First-principles data

Formula	Space group	Case	Theory	Remark	Result	observed
hexagonal Y3AuAl5	P-62m, No. 189	-	r2SCAN	-	formation energy -0.65 eV per atom	-
KAgNi2F6	P4/mmm	-	r2SCAN+U	-	largest local moment 1.72 μB; magnetization 0.00 T; ferromagnetic stabilization energy relative to the lowest competing magnetic order -77 meV per magnetic atom	-
rhombohedral NaV3O6(SO4)2	R32, No. 155	-	r2SCAN	-	clamped-ion permittivity ε∞ computed with the r2SCAN functional 3.97	-
tetragonal NaLaVO4	P4/nmm, No. 129	-	r2SCAN+U	-	formation energy -2.92 eV per atom	-
orthorhombic NiReO4	Cmmm, No. 65	-	PBE	-	cell volume per atom 10.5 Å^3/atom	-
monoclinic LiBr3	C2/m, No. 12	-	evGW0	-	computed energy band gap 3.58 eV	-
orthorhombic NaTiCl3	Pnma, No. 62	-	r2SCAN+U+rVV10	-	largest local moment 1.58 μB; magnetization 0.21 T; ferromagnetic stabilization energy relative to the lowest competing magnetic order 2 meV per magnetic atom	-
rhombohedral FeTc3O12	R-3c, No. 167	-	HSE06	-	computed energy band gap 3.88 eV	-
rhombohedral CrVO2	R-3m, No. 166	-	r2SCAN	-	largest local moment 2.87 μB; magnetization 0.00 T; absolute spin polarisation at the Fermi level 0.0 %; ferromagnetic stabilization energy relative to the lowest competing magnetic order -227 meV per magnetic atom	-
BiAlPoTe4	I-4	-	HSE06	-	computed lowest direct bandgap 0.88 eV	-
orthorhombic Ni9Ga	Amm2, No. 38	-	PBE	-	net spin moment 0.42 μ_B/atom	-
tetragonal Cs2SnSiTe4	I-42m, No. 121	-	r2SCAN+rVV10	-	net spin moment 0.00 μ_B/atom	-
rhombohedral MgScAlO4	R3m, No. 160	-	HSE06	-	computed energy band gap 6.11 eV	-
cubic Ba2HfZrO6	Fm-3m, No. 225	-	PBE	-	density ρ 7.09 g cm⁻³; energy above the convex hull of competing phases 0 meV atom⁻¹; cohesive energy 6.82 eV per atom	-
LaI2	F-43m	-	r2SCAN+rVV10	-	cell volume per atom 41.1 Å^3/atom	LaI2 (I4/mmm): volume = 35.81 Å³/atom (diffraction)
KO3	Imm2	-	HSE06	-	computed energy band gap 3.35 eV	-
rhombohedral NiMnF6	R-3, No. 148	start: HSE06	spin-polarised G0W0@HSE06	-	onset of empty d states above EC in HSE06-based G0W0 0.00 eV	-
Tl2Co2Te2Cl	Cmmm	-	r2SCAN+rVV10	-	cell volume per atom 25.0 Å^3/atom	-
hexagonal plumbic oxide (PbO2)	P-62m, No. 189	-	PBE	-	cell volume per atom 12.4 Å^3/atom	PbO2 (P42/mnm): volume = 13.88 Å³/atom (diffraction)
orthorhombic Zr2Ni3Rh3	Pmmm, No. 47	-	r2SCAN	-	formation energy -0.60 eV per atom	-
rhombohedral dimagnesium titanate (Mg2TiO4)	R-3, No. 148	-	r2SCAN	-	computed lowest direct bandgap 5.12 eV	-
LuW5B4	Pmmn	no spin	r2SCAN	-	cell volume per atom 12.0 Å^3/atom	-
tetragonal Li4TiS4	I-4, No. 82	-	r2SCAN	-	cell volume per atom 20.9 Å^3/atom	-
half-Heusler TiPtSn	-	-	r2SCAN	-	cell volume per atom 19.8 Å^3/atom	volume = 19.48 Å³/atom (diffraction)
monoclinic palladium diantimonide (PdSb2)	C2/m, No. 12	without spin polarization	r2SCAN	-	formation energy -0.10 eV per atom	-
triclinic calcium triphosphide (CaP3)	P-1, No. 2	-	r2SCAN+rVV10	-	cell volume per atom 20.0 Å^3/atom	-
triclinic YSc4Si3	P1, No. 1	-	PBE	-	cell volume per atom 20.7 Å^3/atom	-
tetragonal CsTlIn2Te4	I422, No. 97	-	r2SCAN+rVV10	-	cell volume per atom 35.9 Å^3/atom	-
tetragonal KCu2Se2	I4/mmm, No. 139	-	r2SCAN	-	formation energy -0.65 eV per atom	-
monoclinic arsenious oxide (As2O3)	Cc, No. 9	-	r2SCAN+rVV10	-	formation energy -1.27 eV per atom	As2O3 (phase not stated): formation enthalpy = -656.8 kJ/mol
rock-salt titanium(III) nitride	Fm-3m, No. 225	-	the RPA on formation and cohesion (on PBEsol's orbitals)	from hcp Ti	RPA formation energy -1.74 eV per atom	formation enthalpy = -336 kJ/mol (NaCl type, 298 K)
tetragonal MoSi	P4/nmm, No. 129	-	r2SCAN	-	net spin moment 0.00 μ_B/atom	-